## wurtzite SnC [P63mc], (10-10) surface, 9.2 Å film, hydrogen-capped
PW91 results
remark: doubtful: it includes the strain energy of another functional's geometry
surface formation energy with respect to the bulk and H2 molecules: -0.307 J m⁻²

## trigonal Al2InP3 [P3m1, trigonal], two-dimensional crystal, layer number N = 1
DFT-LDA results
remark: doubtful
DOS near EF (about ±0.2 eV): 0.349 states/eV per atom

## trigonal Sn2V2S6TeSe [P3m1, trigonal]
r2SCAN meta-GGA results
remark: doubtful: it includes the strain energy of another functional's geometry
ΔHf: -0.6 eV per atom

## rhombohedral SnSi7 [R3, rhombohedral], neutral tin vacancy (V(Sn)), Si-rich environment, 32 atoms per supercell
MACE-MPA-0 (machine-learned potential) results
E_f: 2.9 eV

## cubic TiC(110) surface, t_film = 6.1 Å
GGA-PBE results
average nearest-neighbour interatomic distance: 2.032 Å
vertical distance between the film's topmost and bottommost nuclei: 4.465 Å
min. internuclear distance: 2.010 Å

## AlB2-type MnB2 [P6/mmm, hexagonal]
GGA-PBE results
lattice parameter a: 2.999 Å
unit-cell parameter c: 2.952 Å
measured: a = 3.009, c = 3.037 Å (hexagonal)

## Mg3Zn2O5 [C2/m], (100) surface, 4.3 Å film
rigid-ion Morse (force field) results
specific surface energy: 2.9 J m⁻²

## hexagonal HfW2TaSe8 [P-6m2, hexagonal], substitutional phosphorus impurity at the selenium site (P(Se)) (site 2 of 4), doped with 4.17% phosphorus
LAK results
DOS near EF (about ±0.4 eV): 0.308 states/eV per atom

## monoclinic Ga4In2SeS5 [Cm, monoclinic], two-dimensional crystal, 2-layer stack
PBE0@PBE results
remark: doubtful
CBM depth below vacuum: 3.6 eV

## hexagonal Ni3Mo2P(10-10) surface [P6_3/mmc, hexagonal], t_film = 4.1 Å
GGA-PBEsol results
work function: 4.6 eV

## monoclinic TiHfO4(100) surface [C2, monoclinic], t_film = 9.7 Å
GGA-PBE results
CBM depth below vacuum: 4.7 eV

## rutile MgF2(100) surface [P4_2/mnm, tetragonal], t_film = 9.4 Å
GGA-PBE results
CBM depth below vacuum: 3.1 eV

## Ti2CN [R-3m], (11-20) surface, 9.1 Å film
GGA-PBE results
average nearest-neighbour interatomic distance: 2.062 Å
vertical distance between the film's topmost and bottommost nuclei: 7.642 Å
min. internuclear distance: 2.000 Å

## cubic Al(001) surface [Fm-3m, cubic], t_film = 12.1 Å
DFT-LDA results
DOS near EF (about ±0.2 eV): 0.419 states/eV per atom

## orthorhombic Mo2W3 [Fmmm, orthorhombic]
r2SCAN meta-GGA results
calculated bandgap: 0.0 eV

## tetragonal Al2NiPt [I4/mmm, tetragonal], neutral antisite platinum on the nickel sublattice (Pt(Ni)), 32-atom host supercell, chemical potentials taken from the elemental phases
revTPSS results
remark: doubtful: it includes the strain energy of another functional's geometry
E_f: -0.5 eV

## rhombohedral CuIr(11-20) surface [R-3m, rhombohedral], t_film = 5.3 Å
vdW-DF-cx results
work function: 5.0 eV

## In2Ga2PAs3 [Cm], (010) surface, 4.1 Å film
GGA-PBEsol results
average nearest-neighbour interatomic distance: 2.413 Å
vertical distance between the film's topmost and bottommost nuclei: 2.850 Å
min. internuclear distance: 2.289 Å

## cubic ZnTe
GGA-PBEsol results
V/N: 28 Å3/atom
measured: volume 28.08 Å³/atom (diffraction)

## trigonal SiGe [P3m1, trigonal]
r2SCAN0 results
calculated maximum gap around the Fermi energy: 1.863 eV
calculated energy separation between the highest filled and lowest empty states: 1.863 eV
measured: Si0.5Ge0.5 (alloy, amorphous): optical gap 1.43 eV (film, hydrogenated a-Si,Ge:H, about 50 at.% Ge, magnetron sputtered, Tauc plot)

## Mo2Ta2CN3 [P3m1], neutral Mo-on-Ta antisite (next to 6 N), 32-atom cell
GGA-PBE results
mean outward NN displacement Δr around the defect: -0.007 Å
maximum host-atom displacement Δr_max: 0.084 Å

## rhombohedral K2ClBr(10-10) surface [R-3m, rhombohedral], t_film = 3.8 Å
DFT-LDA results
VBM depth below vacuum: 5.6 eV

## Bi4TeSe2 [C2/m]
HSE06 hybrid DFT results
remark: doubtful: it includes the strain energy of another functional's geometry
excess enthalpy over a mechanical mixture of R-3m Bi4Te3 and R-3m Bi4Se3: 22.30 meV atom⁻¹

## ZrO2 [Pca21], (100) surface, 7.9 Å film
GGA-PBEsol results
remark: doubtful: the cells may differ in a second way, such as a distortion that only some of them made, so their differences needn't come from the stated change
CBM depth below vacuum: 3.7 eV
measured: ZrO2 (phase not stated): electron affinity 2.07 eV

## monoclinic ZrHf2S6 [C2/m, monoclinic], two-dimensional crystal, 2-layer stack
TPSS results
VBM depth below vacuum: 6.4 eV

## cubic RuMoSi [F-43m, cubic]
r2SCAN meta-GGA results
ΔHf: -0.3 eV per atom

## monoclinic GaAl3P4 [Pm, monoclinic]
GFN1-xTB (tight binding) results
V/N: 22 Å3/atom

## rhombohedral Si4CGe3 [R3m, rhombohedral], substitutional cobalt impurity at the silicon site (Co(Si)) (next to 1 C), substituted fraction x = 1/16
DFT-LDA results
DOS near EF (about ±0.4 eV): 0.171 states/eV per atom

## Ca2Ni5Zn5 [P-3m1]
MACE-MPA-0 (machine-learned potential) results
ΔHf: -0.2 eV per atom

## BAlAsSb [R3m], (11-20) surface, 5.8 Å film
GGA-PBEsol results
work function: 5.0 eV

## TaWS2Se2 [Cm], sheet, 1 layer
DFT-LDA results
work function: 5.8 eV

## orthorhombic ZnCdGeO4 [Pmma, orthorhombic]
GGA-PBEsol results
remark: doubtful
hole effective mass (harmonic mean over directions): 2.819 m_0